According to r²SCAN, Ba₃Au₂Zn in Pnma, orthorhombic has a nearest neighbours (Au–Zn) of 2.65 Å, a nearest neighbours (Ba–Au) of 3.31 Å and a nearest neighbours (Ba–Zn) of 3.35 Å.

According to r2SCAN+rVV10, LiBrCl₄ in P1̄, triclinic has an electron mass (along c) of 0.20 m_e and an electron mass (at 12° from [1−10]) of 3.3 m_e.

At the r²SCAN level, YHf₄Zn₅ in P4/mmm, tetragonal shows a field gradient Vzz (Y) of -5.66 ×10²¹ V/m² and a field gradient's asymmetry (Y) of 0.00.

According to r²SCAN, Li₂SrHfF₈ in I4̄, tetragonal has an electrons per atom (filled shells, Hf 5d) of 1.4, a band centre from the valence band top (filled shells, Hf 5d) of -2.73 eV, an electrons per atom (filled shells, F 2p) of 5.7 and a band centre from the valence band top (filled shells, F 2p) of -1.42 eV.

At the r²SCAN level, Y₄Mg₃Au₁₀ in Cmce, orthorhombic shows a mean Bader charge (Y) of 1.82 e, a mean Bader charge (Mg) of 1.58 e and a mean Bader charge (Au) of -1.20 e.

At the r²SCAN level, SrMg2Zn2Sn2 in R-3m shows an absorption of a small sphere in water (400 to 700 nm) of 8.4 μm²/μm³ and an absorption of a small sphere in water (700 to 1350 nm) of 3.0 μm²/μm³.

At the HSE level, Na₂CeSc₂Se₆ in C2/m, monoclinic shows a calculated band gap of 1.92 eV.

According to r²SCAN, Y₇Rh₂Pd₂ in Imm2, orthorhombic has an energy of formation of -0.66 eV/atom.

At the r²SCAN level, LaPtAl₁₁ in C2/m, monoclinic shows an interband ε2 (3 eV) of 14 and an interband ε2 (5 eV) of 5.1.

At the r2SCAN+rVV10 level, La₄GeAs₂ in I4̄2d, tetragonal shows a resistivity times mean free path along worst axis of 27.4 ×10⁻¹⁶ Ω m².

At the r²SCAN level, SrCaAg2 in P4/mmm shows a volume of 27.3 Å³/atom.

Experimentally, Bi2O2(TeO3) (Aem2) has a band gap of 3.21 eV. At the GW (G₀W₀@r2SCAN) level, Bi2O2(TeO3) in Aem2 shows a calculated least direct gap of 3.60 eV, a quasiparticle weight at valence top of 0.77, a quasiparticle weight at conduction bottom of 0.81, a calculated band gap with spin-orbit coupling of 3.53 eV and a calculated least direct gap with spin-orbit coupling of 3.53 eV.

According to r2SCAN+rVV10, Rb2LiNbTe4 in Fddd has an electrons per atom (filled shells, Rb 4p) of 6.0, a band centre from the valence band top (filled shells, Rb 4p) of -11.34 eV, an electrons per atom (filled shells, Nb 4d) of 4.1, a band centre from the valence band top (filled shells, Nb 4d) of -2.23 eV, an electrons per atom (filled shells, Te 5s) of 1.8 and a band centre from the valence band top (filled shells, Te 5s) of -10.25 eV.

At the r²SCAN level, Y₃Ga₃Al₂ in Cmcm, orthorhombic shows a mean Bader basin volume (Y) of 17.6 Å³, a mean Bader basin volume (Ga) of 28.2 Å³ and a mean Bader basin volume (Al) of 16.4 Å³.

At the r²SCAN level, Ti₂Pd₂AlSb in I4̄2d, tetragonal shows a mean Bader charge (Ti) of 1.46 e, a mean Bader charge (Pd) of -2.06 e, a mean Bader charge (Al) of 1.48 e and a mean Bader charge (Sb) of -0.29 e.

According to r2SCAN+U, Cu2MnV3(PO4)6 in P1 has a field gradient Vzz (Mn) of -6.83 ×10²¹ V/m², a field gradient's asymmetry (Mn) of 0.82, a quadrupole coupling size (Mn) of 54.5 MHz and a highest NQR line (Mn) of 14.8 MHz.

At the r2SCAN+rVV10 level, La3MnAlSe7 in P63 shows a gap slope with pressure of -14.6 meV/GPa, a calculated gap slope with log volume of 0.79 eV, a calculated least direct gap slope with log volume of 0.51 eV, a log moment slope with log volume of 0.15 and a hydrostatic bulk modulus of 53.7 GPa.

Experiment gives LaCuO2 (delafossite, rhombohedral, R-3m) a bulk modulus of 154 GPa (powder, high-pressure XRD). According to r²SCAN, LaCuO₂ in P6₃/mmc, hexagonal has a gap slope with pressure of 4.1 meV/GPa, a calculated gap slope with log volume of -0.44 eV, a calculated least direct gap slope with log volume of 0.14 eV and a hydrostatic bulk modulus of 107 GPa.

According to r2SCAN+U, Sr2NiSbO6 in I4/m has an elastic constant (C16) of 12.1 GPa.

According to r²SCAN, LaCo₂SbAs in P4/nmm, tetragonal has an electrons per atom (filled shells, Sb 5s) of 1.5, a band centre from the Fermi level (filled shells, Sb 5s) of -10.08 eV, an electrons per atom (filled shells, Sb 5p) of 3.7, a band centre from the Fermi level (filled shells, Sb 5p) of -3.57 eV, an electrons per atom (filled shells, As 4s) of 1.5 and a band centre from the Fermi level (filled shells, As 4s) of -11.57 eV.

At the r²SCAN level, Ba₆Pt₃Au in P2₁/m, monoclinic shows a mean Bader charge (Ba) of 1.11 e, a mean Bader charge (Pt) of -1.75 e and a mean Bader charge (Au) of -1.41 e.

According to r²SCAN, Pd₈Cu₃Au₈ in P1̄, triclinic has a mean Bader charge (Pd) of 0.00 e, a mean Bader charge (Cu) of 0.37 e and a mean Bader charge (Au) of -0.14 e.

According to r2SCAN+rVV10, BaSrPbBr₆ in P3̄1c, trigonal has an energy of formation of -1.94 eV/atom.

According to HSE, CsTlBeBr4 in P21/m has a calculated band gap of 4.46 eV.

At the r2SCAN+rVV10 level, ordered Cd₀.₅Zn₀.₅Te in Cm, monoclinic shows a bulk over shear modulus of 2.57, a longitudinal sound speed of 3.52 km/s, a transverse sound speed of 1.78 km/s, a mean sound speed of 2.00 km/s, a Debye temperature of 189 K and a minimum lattice thermal conductivity of 0.40 W/(m K).

At the r2SCAN+rVV10 level, CsPd₂Te₃ in P3̄m1, trigonal shows a volume of 32.9 Å³/atom.

At the r2SCAN+U level, MnV₂O₆ in C2/m, monoclinic shows an effective density of valence states at 300 K of 5e+20 per cm³, a distance to the next valence band of its spin of 0.55 eV and a distance to the valence top of the other spin of 1.47 eV.

At the HSE level, TeSe₂ in P2₁/c, monoclinic shows a calculated least direct gap of 1.46 eV, a calculated band gap with spin-orbit coupling of 1.31 eV and a calculated least direct gap with spin-orbit coupling of 1.42 eV.

At the r²SCAN level, Sc₁₁Ag₄In₉ in Cmmm, orthorhombic shows a net moment of 0.02 μB/atom.

According to r2SCAN+U, Rb2Pu3TiO12 in R-3 has a nearest neighbours (Pu–O) of 1.92 Å, a nearest neighbours (Ti–O) of 1.95 Å and a nearest neighbours (Rb–O) of 3.27 Å.

According to r²SCAN, B2 EuS has a states at the Fermi level per eV per atom of its element (Eu 5d) of 0.059, a states at the Fermi level per eV per atom of its element (Eu 4f) of 0.40 and a states at the Fermi level per eV per atom of its element (S 3p) of 0.041.

According to r²SCAN, double perovskite Ca₂ScOsO₆ has an elastic constant (C11) of 266 GPa, an elastic constant (C12) of 142 GPa, an elastic constant (C13) of 96.8 GPa, an elastic constant (C22) of 296 GPa, an elastic constant (C23) of 96.9 GPa and an elastic constant (C33) of 320 GPa.